Computed values

With r²SCAN, we obtain for CrHf2NbN4 in C2/m (constrained to the CrTi2NbN4 lattice) a density of states N(E) averaged over approximately EF ± 0.2 eV of 0.338 states/eV per atom, a spin polarization ratio near the Fermi energy of 11.66 % and a maximum local spin moment of 2.157 μ_B.
Calculations on HfIr in P4/mmm with WC yield a density of states N(E) averaged over approximately EF ± 0.2 eV of 0.786 states/eV per atom and an avg. Fermi velocity vF of 5.066 10⁵ m/s.
With r²SCAN, we obtain for W2Pt4Ni3 in C2/m (-1.2% [100] uniaxial strain) a density of states N(E) averaged over approximately EF ± 0.2 eV of 0.442 states/eV per atom, a total energy per atom referenced to zero strain of 1.831 meV atom⁻¹ and a uniaxial tensile stress (negative in compression) of -3.493 GPa.
With HISS+SOC, we obtain for Zn2In2GaGe in P1 (-1.6% (001) biaxial strain) a density of states N(E) averaged over approximately EF ± 0.2 eV of 0.298 states/eV per atom.
Calculations on Ta3ZnN in Cmcm (at 6 GPa) with HSE yield a density of states N(E) averaged over approximately EF ± 0.2 eV of 0.271 states/eV per atom.
Calculations on Ce2S2Cl5 in Cmmm with GAM yield a density of states N(E) averaged over approximately EF ± 0.2 eV of 1.169 states/eV per atom and a maximum local spin moment of 0.000 μ_B.
With HSE, we obtain for Mo4Ag in I4/m a density of states N(E) averaged over approximately EF ± 0.2 eV of 0.746 states/eV per atom, an elastic stiffness coefficient c11 of 299.6 GPa, an elastic stiffness coefficient c12 of 194.3 GPa, an elastic stiffness coefficient c13 of 182.7 GPa, an elastic stiffness coefficient c33 of 357.0 GPa and an elastic stiffness coefficient c44 of 55.06 GPa.
Calculations on In3S4 in C2/m with r²SCAN yield a density of states N(E) averaged over approximately EF ± 0.2 eV of 0.179 states/eV per atom.
Calculations on Nb2Co3Al in P4/mmm with vdW-DF-C09 yield a density of states N(E) averaged over approximately EF ± 0.2 eV of 0.888 states/eV per atom.
Calculations on ZrPtAl in P-62m (-3% [1-100] uniaxial strain) with MS-B86bl (remark: doubtful: the average over energy may be far from the value at the Fermi level itself, and can even change the other way) yield a density of states N(E) averaged over approximately EF ± 0.2 eV of 0.654 states/eV per atom.
With WC, we obtain for L10 CoPt in P4/mmm (+1.12% shear, axes [100] and [001]) a density of states N(E) averaged over approximately EF ± 0.2 eV of 1.105 states/eV per atom, an avg. Fermi velocity vF of 3.755 10⁵ m/s, a spin polarization ratio near the Fermi energy of -64.73 %, a maximum local spin moment of 1.933 μ_B, a total energy per atom referenced to zero strain of 0.758 meV atom⁻¹ and a shear stress σs of 1.658 GPa. Measurements on CoPt (P4/mmm) find an ordered moment of 1.7 μB (for Co, on a powder).
Calculations on Ni8N in Fm-3m (+1.5% strain along [001], no Poisson relaxation) with LAK yield a density of states N(E) averaged over approximately EF ± 0.2 eV of 0.987 states/eV per atom, a spin polarization ratio near the Fermi energy of -74.61 % and a maximum local spin moment of 0.855 μ_B.
Calculations on LiCe2RuO6 in C2/m with GGA-PBEsol yield a density of states N(E) averaged over approximately EF ± 0.2 eV of 0.522 states/eV per atom, a spin polarization ratio near the Fermi energy of -84.31 % and a maximum local spin moment of 0.814 μ_B.
With HISS, we obtain for SrEu3Mg4 in P4/mmm a density of states N(E) averaged over approximately EF ± 0.2 eV of 0.727 states/eV per atom, a spin polarization ratio near the Fermi energy of -1.98 % and a maximum local spin moment of 7.154 μ_B.
Calculations on CoAu5In2Bi2 in P3m1 (P = 0.5 GPa) with BEEF-vdW (remark: doubtful) yield a density of states N(E) averaged over approximately EF ± 0.2 eV of 0.499 states/eV per atom.
Calculations on MnTaSe3 in P21/m (at 1 GPa) with HSE yield a density of states N(E) averaged over approximately EF ± 0.2 eV of 0.461 states/eV per atom and a maximum local spin moment of 4.106 μ_B.
Calculations on TiTa4Fe5 in P4/mmm (-1.2% biaxial strain in the (001) plane) with mBEEF (remark: doubtful) yield a density of states N(E) averaged over approximately EF ± 0.2 eV of 0.619 states/eV per atom, a spin polarization ratio near the Fermi energy of 57.81 % and a maximum local spin moment of 1.445 μ_B.
With GFN1-xTB (tight binding), we obtain for PbSi6C3 in R3m a density of states N(E) averaged over approximately EF ± 0.2 eV of 0.172 states/eV per atom.
With GGA-PBEsol, we obtain for In3PAs2 in P4/mmm (remark: doubtful: the cell's symmetry or starting geometry may have kept it from a lower structure) a density of states N(E) averaged over approximately EF ± 0.2 eV of 0.472 states/eV per atom.
With HSE, we obtain for Ta2Se3 in P21/m (-3% (001) biaxial strain) a density of states N(E) averaged over approximately EF ± 0.2 eV of 0.312 states/eV per atom, a total energy per atom referenced to zero strain of 17.98 meV atom⁻¹ and an average in-plane stress (tensile positive) of -4.980 GPa.
With r²SCAN+D4, we obtain for Sr2Mg5Si3 in P4mm a density of states N(E) averaged over approximately EF ± 0.2 eV of 0.215 states/eV per atom.
With MS2, we obtain for NiPt in Amm2 (+1% strain along [001], no Poisson relaxation) a density of states N(E) averaged over approximately EF ± 0.2 eV of 0.594 states/eV per atom, a spin polarization ratio near the Fermi energy of -39.48 % and a maximum local spin moment of 1.122 μ_B. As measured, unstrained Ni0.5Pt0.5 (alloy, Fm-3m) has an ordered moment of 0.28 μB (for Ni, magnetic diffuse neutron scattering).
With WC, we obtain for TiRuFeAl in F-43m a density of states N(E) averaged over approximately EF ± 0.2 eV of 0.944 states/eV per atom, an avg. Fermi velocity vF of 2.467 10⁵ m/s, a spin polarization ratio near the Fermi energy of -51.39 % and a maximum local spin moment of 0.728 μ_B.
With GGA-PBEsol, we obtain for Nb2TiTa2C5 in R3m (P = 2 GPa) a density of states N(E) averaged over approximately EF ± 0.2 eV of 0.305 states/eV per atom.